Computed values

monoclinic ordered MgSn0.5Si0.5O3 [Cm, monoclinic] was studied in LDA, where its conduction-band effective mass equals 0.42 m₀. Within r2SCAN, tetragonal ordered PbHf0.5Zr0.5O3 [P4/mmm, tetragonal] (pressure: 5 GPa) is found to have an atomic volume of 14 Å³ per atom. Within PBE, tetragonal MnFePd6 [P4/mmm, tetragonal] is found to have an atomic volume of 15 Å³ per atom. Within SCAN, monoclinic HfVS4 [Pc, monoclinic] is found to have a N(E) within ~0.4 eV of EF of 0.212 states/eV per atom, a DOS spin polarization near EF of 79.34 % and a maximum site-projected spin moment of 1.395 μ_B. Within SevenNet-0 (machine-learned potential), tetragonal Cs2ScTa2O8 [P4/mmm, tetragonal] is found to have a lowest Γ-point phonon frequency excluding acoustic modes (imaginary reported as negative) of -257.4 cm⁻¹. A nanosheet of niobium diselenide (NbSe2) was studied in PBEsol, where its a-axis lattice constant equals 3.420 Å, its mean nearest-neighbour (NN) spacing equals 2.587 Å and its distance between the outermost atomic planes equals 3.343 Å. rhombohedral La5YO9 [R3, rhombohedral] was studied in PBE (remark: doubtful), where its hole eff. mass (directional harmonic avg.) equals 2.241 m₀. Within r2SCAN, SnPb5Si2 [P3m1] is found to have a N(E) within ~0.2 eV of EF of 0.186 states/eV per atom. SnGeSi2O8 [Pmmm] (+1% biaxial strain in the (001) plane) was studied in PBEsol, where its a-axis lattice constant equals 2.898 Å, its b-axis length equals 6.293 Å, its c-axis length equals 6.281 Å, its theoretical density equals 5.443 g/cm³, its mean nearest-neighbour (NN) spacing equals 1.846 Å and its shortest bond length from Si to its first coordination sphere equals 1.760 Å. monoclinic LiAgF2 [C2/m, monoclinic] was studied in SevenNet-0 (machine-learned potential), where its atomic volume equals 13 Å³ per atom. In the lab, CuSbSe2 (Pnma) shows a formation enthalpy of -98.4 kJ/mol (at 298 K, by electromotive force measurements). CuSbSe2 [P3m1] was studied in MACE-MPA-0 (machine-learned potential), where its enthalpy of formation equals 0.0 eV/atom. Within LDA, orthorhombic MnCoPdNi [Pmmm, orthorhombic] (biaxial ε∥ = -0.5%, (001) plane) is found to have a magnetization M of 1.3 μB/atom. Within r2SCAN, trigonal InGaAlSb3 [P3m1, trigonal] is found to have a calculated direct gap Eg,dir of 0.193 eV. tetragonal Li2VNbO6 [P4/m, tetragonal] was studied in SevenNet-l3i5 (machine-learned potential), where its Hill shear modulus equals 85.88 GPa, its Young's modulus E in the Hill approximation equals 214.3 GPa, its C11 equals 216.6 GPa, its C12 equals 102.2 GPa, its C13 equals 61.77 GPa and its C33 equals 419.3 GPa. tetragonal germania (biaxial ε∥ = +1%, (001) plane) was studied in PBEsol, where its conduction-band effective mass equals 0.23 m₀. rhombohedral ordered Sn0.5Si0.5C [R3m, rhombohedral] was studied in PBEsol, where its ε(0) equals 12. Within SevenNet-0 (machine-learned potential), trigonal MgCo7O8 [P3m1, trigonal] (remark: not the ground state) is found to have a bulk modulus of 102 GPa. orthorhombic CoMoSi4 [Cmmm, orthorhombic] was studied in WC, where its atomic volume equals 13 Å³ per atom. tetragonal KCdSb [P4/nmm, tetragonal] (biaxial ε∥ = -3%, (001) plane) was studied in LDA (remark: without LO-TO splitting), where its highest Γ-point phonon frequency equals 164 cm⁻¹. monoclinic PtPdTe2S2 [P2/m, monoclinic] was studied in PET-OMat-S (machine-learned potential) (remark: without LO-TO splitting), where its highest Γ-point phonon frequency equals 318 cm⁻¹. Within PBEsol, NaMnF3 [Pm-3m] is found to have a magnetization M of 0.0 μB/atom. Within LDA, monoclinic ordered Hf0.25Zr0.25Ti0.5Si2 [Cm, monoclinic] (pressure: 4 GPa) is found to have a N(E) within ~0.4 eV of EF of 0.270 states/eV per atom. Within r²SCAN+rVV10, HfTiN2 [P-6m2] is found to have a magnetization M of 0.2 μB/atom. Experiment gives unstrained PtAl (cubic chiral B20 (FeSi type), P213) a band gap of 0 eV (metallic, no gap). Within optB88-vdW, PtAl [Pm-3m] (on the lattice of NiAl) is found to have a calculated electronic band gap of 0.0 eV. Within r2SCAN, a nanosheet of TaSnS4 is found to have a work function of 5.5 eV. Within r2SCAN, orthorhombic manganese(II) telluride (MnTe) [Cmcm, orthorhombic] is found to have a magnetization M of 0.0 μB/atom. WMo3S6Te2 [Imm2] (+1.5% biaxial strain in the (010) plane) was studied in rev-vdW-DF2 (remark: doubtful: the gap is so narrow that the bands may be inverted), where its conduction-band effective mass equals 0.52 m₀. trigonal ordered Ga0.5Al0.5P [P3m1, trigonal] (-1% uniaxial strain parallel to [1-100]) was studied in PET-OMAD-S (machine-learned potential), where its atomic volume equals 20 Å³ per atom. Within optB86b-vdW, rock-salt tantalum monocarbide [Fm-3m, cubic] (remark: without LO-TO splitting) is found to have a highest Γ-point phonon frequency of 551 cm⁻¹. Ag3Sb [Pmm2] (-0.8% uniaxial strain along [100]) was studied in r2SCAN, where its distance from antimony to the furthest atom in its first coordination sphere equals 3.164 Å and its mean transverse normal strain equals 0.305 %. Within revPBE, a sheet of WMoS4 is found to have an electron affinity (EA) of 3.9 eV. Within PBEsol, trigonal WV3As4 [P-3m1, trigonal] is found to have a N(E) within ~0.2 eV of EF of 0.537 states/eV per atom.